DFT results

With r²SCAN, we obtain for Sr2Mn2O5 (Pbam) (-1.5% biaxial strain in the (010) plane) (remark: not the ground state) a highest spin magnetic moment among all atomic sites of 3.627 Bohr magnetons, a strain energy E_s of 4.950 meV/atom and a mean in-plane normal stress in the tension-positive convention of -3.937 GPa. When Sr2Mn2O5 (Pbam) is measured, the ordered moment is 3.44 μB (for Mn, at 20 K, by neutron diffraction, on a powder).
Calculations on FeZnMn4O8 (F-43m) with r²SCAN yield a highest spin magnetic moment among all atomic sites of 3.960 Bohr magnetons.
Calculations on RbMn2VO7 (P2/c) with PBE+U yield a highest spin magnetic moment among all atomic sites of 2.910 Bohr magnetons.
Calculations on HgCo3OF6 (Cmc21) with PBE+U yield a highest spin magnetic moment among all atomic sites of 2.770 Bohr magnetons.
With LAK, we obtain for K2NaCrF6 (Fm-3m) a highest spin magnetic moment among all atomic sites of 2.838 Bohr magnetons.
With DFT-LDA, we obtain for Ba3Ru2O7 (I4/mmm) (remark: doubtful) a highest spin magnetic moment among all atomic sites of 0.071 Bohr magnetons.
With r²SCAN, we obtain for K2V2Sb2O7 (P-3m1) a highest spin magnetic moment among all atomic sites of 1.740 Bohr magnetons.
With GGA-PBE, we obtain for Y3Co2Sn5Ge2 (Cmmm) a highest spin magnetic moment among all atomic sites of 0.000 Bohr magnetons.
With GGA-PBE, we obtain for FeScO3 (R32) (remark: not the ground state) a highest spin magnetic moment among all atomic sites of 4.021 Bohr magnetons. When FeScO3 (R3c) is measured, the ordered moment is 3.71 μB (for Fe, roughly, at 5 K).
With PBE+U+D3, we obtain for ordered CuSn0.5Ge0.5O3 (R3) a highest spin magnetic moment among all atomic sites of 0.643 Bohr magnetons.
Calculations on Nd2CoO4 (I4/mmm) with GGA-PBE yield a highest spin magnetic moment among all atomic sites of 2.944 Bohr magnetons.
With HSE, we obtain for TiBiFe2O6 (R3) (remark: not the ground state) a highest spin magnetic moment among all atomic sites of 3.966 Bohr magnetons.
Calculations on MnS (R-3m) (biaxial ε_∥ = -1.2%, (0001) plane) with GGA-PBEsol yield a highest spin magnetic moment among all atomic sites of 3.911 Bohr magnetons, a strain energy E_s of 2.336 meV/atom and a mean in-plane normal stress in the tension-positive convention of -1.674 GPa. As measured, unstrained MnS (α, Fm-3m) has an ordered moment of 5 μB (for Mn, 4.2 K).
Calculations on Eu3Fe6Ga2 (Im-3m) with PBE+U yield a highest spin magnetic moment among all atomic sites of 6.830 Bohr magnetons.
With r²SCAN, we obtain for Lu4Mn3O10 (I4/mmm) a highest spin magnetic moment among all atomic sites of 3.940 Bohr magnetons.
Calculations on BaFe2Ta2O9 (I4/mmm) with r²SCAN yield a highest spin magnetic moment among all atomic sites of 4.010 Bohr magnetons.
With mBJ, we obtain for LiMnPO4 (I-4) a highest spin magnetic moment among all atomic sites of 4.632 Bohr magnetons. Experimentally, LiMnPO4 (olivine, Pnma) has an ordered moment of 5.2 μB (for Mn, neutron diffraction).
With PBE+U, we obtain for Gd2NiAsP (P63/mmc) a highest spin magnetic moment among all atomic sites of 6.900 Bohr magnetons.
Calculations on Cr3FeCo3B7 (Cmcm) with GGA-PBE yield a highest spin magnetic moment among all atomic sites of 1.670 Bohr magnetons.
With GGA-PBEsol, we obtain for szomolnokite (H2FeSO5) (C2/c) (+2.25% shear strain between [100] and [010]) (remark: not the ground state) a highest spin magnetic moment among all atomic sites of 3.509 Bohr magnetons, a strain energy E_s of 0.396 meV/atom and a τ_shear of 0.529 GPa.
With r²SCAN, we obtain for Ag2CrO2F (C2/m) a highest spin magnetic moment among all atomic sites of 2.920 Bohr magnetons.
With GGA-PBEsol, we obtain for Fe3Pd2 (I4/mmm) a highest spin magnetic moment among all atomic sites of 2.793 Bohr magnetons.
With GGA-PBE, we obtain for Ni2Al2Si (P63/mmc) a highest spin magnetic moment among all atomic sites of 0.000 Bohr magnetons.
With r²SCAN, we obtain for CsVBr3 (P63/mmc) (remark: not the ground state) a highest spin magnetic moment among all atomic sites of 2.576 Bohr magnetons. In the lab, it shows an ordered moment of 1.87 μB (CsNiCl3 type, for V, neutron diffraction).